Calculated properties

Compound  Space group  System  Method  Remark  Volume [Å^3/atom]  observed
intermetallic HfCu  P6̄m2, No. 187  -  SCAN  -  16.8  -
GeSi₂  C2/m, No. 12  -  MACE-MPA-0 (machine-learned potential)  -  21.3  -
BeAl  P-6m2  -  revPBE  -  13.0  -
GaAlBN3  P3m1  -  PET-OMAD-S (machine-learned potential)  -  9.3  -
ordered Ge₀.₃Si₀.₇  R3m, No. 160  +3% biaxial strain in the (0001) plane  PET-OMat-S (machine-learned potential)  -  22.4  -
LaSbN2I2  Pmm2  -  PBE+D3(BJ)  -  26.6  -
EuRu2BP  Cmcm  -  PBE+U  -  15.9  -
tungsten sulfide WS₂  P6₃/mmc, No. 194  -3% biaxial strain in the (0001) plane  DFT (LDA)  -  16.3  unstrained WS2 (P63/mmc): volume 17.68 Å³/atom (diffraction)
MgZnTi2O6  C2/c  -  DFT (r2SCAN)  -  12.3  -
CoPt  Pm-3m  -  DFT-PBE  -  13.7  CoPt (P4/mmm): volume 13.34 Å³/atom (diffraction)
VMn2Hf  Fm-3m  -  DFT-PBEsol  -  13.3  -
BAl₃As₄  P4̄m2, No. 115  -  PET-OMAD-S (machine-learned potential)  -  20.4  -
intermetallic Cu₃Ni  I4/mmm, No. 139  +2% uniaxial strain along [100]  MEAM (force field)  -  11.6  -
Te2V2O9  Fdd2  -  DFT-PBEsol  -  12.8  volume 13.21 Å³/atom (diffraction)
lead selenide PbSe  Cmcm, No. 63  -  rev-vdW-DF2  -  28.7  PbSe (Fm-3m): volume 28.71 Å³/atom (diffraction)
B₂NP  Cmm2, No. 35  at 4 GPa  MACE-MPA-0+D3(BJ) (machine-learned potential)  doubtful: it relaxed to a cell whose proportions differ from the given one's by over 8%  10.5  -
SbSe₂  C2/c, No. 15  -  DFT-PBEsol  -  27.6  -
wurtzite GaAs  P6₃mc, No. 186  at 2 GPa  DFT-PBEsol  -  22.0  GaAs (F-43m) at ambient pressure: volume 22.59 Å³/atom (diffraction)
thallium chromium fluoride Tl₅CrF₉  Pmc2₁, No. 26  -  PBE+U  -  20.2  -
Al2PSb  P3m1  -  PBE+D3(BJ)  -  24.3  -
intermetallic W₃Mo₄  R3m, No. 160  -  PET-OMAD-S (machine-learned potential)  -  15.5  -
VSnPtSe6  P3m1  +1% uniaxial strain along [11-20]  rev-vdW-DF2  -  22.6  -
MgZn5S4Te2  P3m1  +3% biaxial strain in the (0001) plane  PET-OMAD-S (machine-learned potential)  -  23.5  -
ordered GaSe₀.₅S₀.₅  P3m1, No. 156  -1% uniaxial strain along [11-20]  PBE+D3(BJ)  -  23.0  -
RbLaS2  R-3m  -1.6% uniaxial strain along [0001]  PBE+D3(BJ)  -  29.9  unstrained RbLaS2 (R-3m): volume 30.54 Å³/atom (293 K, diffraction)
HAlO₂  Pa3̄, No. 205  -  LAK  -  6.8  HAlO2 (Pnma): volume 7.37 Å³/atom (diffraction)
Al₂NP  P3m1, No. 156  -  PET-OMat-S (machine-learned potential)  -  15.2  -
ordered Al₀.₇₅In₀.₂₅N  Cm, No. 8  +0.75% uniaxial strain along [010]  DFT (r2SCAN)  -  11.7  -
Ge₅As₃  Pm3̄m, No. 221  -  DFT-PBE  -  20.1  -
intermetallic Mn₃Ag₂Cu₅  P4/mmm, No. 123  -  MACE-MPA-0 (machine-learned potential)  -  14.0  -
intermetallic SrIrCd₄  Pmma, No. 51  -  DFT-PBEsol  -  23.0  -
ordered Hf₀.₅Ti₀.₅Ge  Cmmm, No. 65  -  vdW-DF-C09  -  17.2  -